Calculated properties

- (010)-oriented Ba2IrPdIn4 surface [Amm2, orthorhombic], 11.3 Å thick film: HSE06 electron work function 3.38 eV
- Zn3Mo2O9 [P21/m, monoclinic], substitutional lead on the molybdenum site (Pb_Mo) (site 2 of 2), substituted fraction x = 1/4: PBEsol (remark: doubtful: the moment doesn't fit the electron count, so bands are partly filled on this k-mesh) total spin magnetic moment of the cell 1.257 Bohr magnetons, largest local magnetic moment (spin contribution) 0.230 Bohr magnetons
- Nb6CN2, film with its surfaces parallel to the (10-10) planes, ~9 Å thick, indexed on the ordered crystal's axes, outermost Nb replaced by Ta: HSE06 calculated energy gap 0.00 eV
- LTO La2NiO4: HSE06 (remark: doubtful: the run may have ended in a false, metastable or unconverged electronic or spin state) calculated energy gap 0.00 eV; vs experiment: band gap 4.0 eV (charge-transfer gap from optical and X-ray absorption spectra)
- Ga6AlInAs6Sb2 [Pm, monoclinic]: GAM formation energy per atom -0.16 eV/atom
- Li-aegirine (LiFeSi2O6) [C2/c, monoclinic]: PBE0-1/3 (remark: not the ground state) calculated widest band gap in the vicinity of the Fermi level 6.024 eV, calculated gap between the highest occupied and lowest unoccupied levels 6.024 eV, largest local magnetic moment (spin contribution) 4.224 Bohr magnetons
- (100)-oriented Sc2Co2Si surface [C2/c, monoclinic], 12.7 Å thick film: r²SCAN+rVV10 calculated energy gap 0.00 eV
- HgRhF6 [R-3, rhombohedral], neutral rhodium self-interstitial (Rh_i), supercell size: 32 atoms, reference: pure elements: r²SCAN+rVV10 ΔE_f -1.18 eV
- (100)-oriented Sr2TaO4 surface [I4/mmm, tetragonal], 4.0 Å thick film: HSE06 calculated energy gap 0.00 eV
- TiNiCuAl [F-43m, cubic]: r²SCAN DOS near E_F (about ±0.2 eV) 0.479 states/eV per atom, mean magnitude of the group velocity on the Fermi surface 3.307 10⁵ m/s
- MoPd9Ag2 [P4/mmm, tetragonal], substitutional indium on the silver site (In_Ag), substituted fraction x = 1/4: HSE06 DOS near E_F (about ±0.4 eV) 0.536 states/eV per atom
- MgCd2Hg2S5 [Imm2, orthorhombic]: vdW-DF-cx calculated widest band gap in the vicinity of the Fermi level 0.760 eV, calculated gap between the highest occupied and lowest unoccupied levels 0.760 eV